MACE-MPA-0 (machine-learned potential) run on BaPbMo2O8 [I-4] finished: C11 = -4.72 GPa, C12 = 145.2 GPa, C13 = 46.50 GPa, C33 = 94.98 GPa, C44 = 21.43 GPa
PBEsol run on Mg2LaNi9 [R-3m] (remark: doubtful) finished: spin polarization near the Fermi level = -15.17 %, maximum site-projected spin moment = 0.205 μ_B
HSE06 run on platinum ditelluride (PtTe2) [P-3m1], (0001)-plane biaxial strain: -1% finished: density of states within about 0.2 eV of the Fermi energy = 0.294 states/eV per atom, mean carrier speed at the Fermi energy = 5.383 10⁵ m/s, strain energy = 2.785 meV atom⁻¹, mean in-plane stress (negative in compression) = -1.626 GPa
PBEsol run on manganese diselenide (MnSe2) [Cmmm] finished: ρ = 6.210 g cm⁻³, mean distance to the closest neighbouring atom = 2.388 Å, a-axis length = 7.978 Å, unit-cell edge length b = 7.980 Å, lattice parameter c = 3.576 Å, average nearest-neighbor distance at the 3-coordinate Se site = 2.394 Å
r²SCAN run on Mg2Ti4CN [P-3m1] finished: average volume per atom = 15 Å³/atom
r²SCAN run on Cu2ZnSiTe4 [Fmm2] finished: energy at which optical absorption first reaches 10 per micrometre = 1.518 eV, reflectance (589 nm) = 30.87 %, real part of the complex refractive index at 589 nm = 3.352, absorption index k at 589 nm = 0.675, real part of the complex refractive index at 193 nm = 1.640, absorption index k at 193 nm = 2.132
PET-OMAD-S (machine-learned potential) run on Zr6FeGaSn [P-6], (0001)-plane biaxial strain: -2% finished: average volume per atom = 20 Å³/atom
r²SCAN run on MnGe3Te4 [R-3m] finished: magnetization M = 0.6 μ_B/atom
MS2 run on MnRh2S4 [Fd-3m] finished: maximum site-projected spin moment = 4.091 μ_B
PET-OMAD-S (machine-learned potential) run on stannite copper zinc germanium selenide finished: average volume per atom = 21 Å³/atom [experiment: volume 21.73 Å³/atom (diffraction)]
MACE-MPA-0 (machine-learned potential) run on gamma-yttrium disilicate [P2_1/c] finished: formation energy from the elements = -3.4 eV atom⁻¹
HSE06 run on ordered CsCaP0.5As0.5 [P2_1/m] finished: calculated band gap = 2.3 eV
HSE06 run on Ba4YSbO8 [Cmmm] finished: calculated lowest direct band-gap energy E_dir = 4.922 eV
RPA@r2SCAN run on Ca2HgO3 [P-3m1] (remark: doubtful: it includes the strain energy of another functional's geometry) finished: formation energy from the elements = -2.3 eV atom⁻¹
PET-MAD-S 1.6 (machine-learned potential) run on ScPd6In2 [P-62m] finished: formation energy from the elements = -0.6 eV atom⁻¹
PBEsol+D3 run on ordered NaBr0.5I0.5 [P4/mmm] finished: Voigt–Reuss–Hill shear modulus = 11.72 GPa, E_Hill = 29.77 GPa, energy per atom referenced to the Imma structure = 6.24 meV atom⁻¹, VRH Poisson's ratio = 0.270, polycrystalline longitudinal elastic wave velocity vl = 3.185 km/s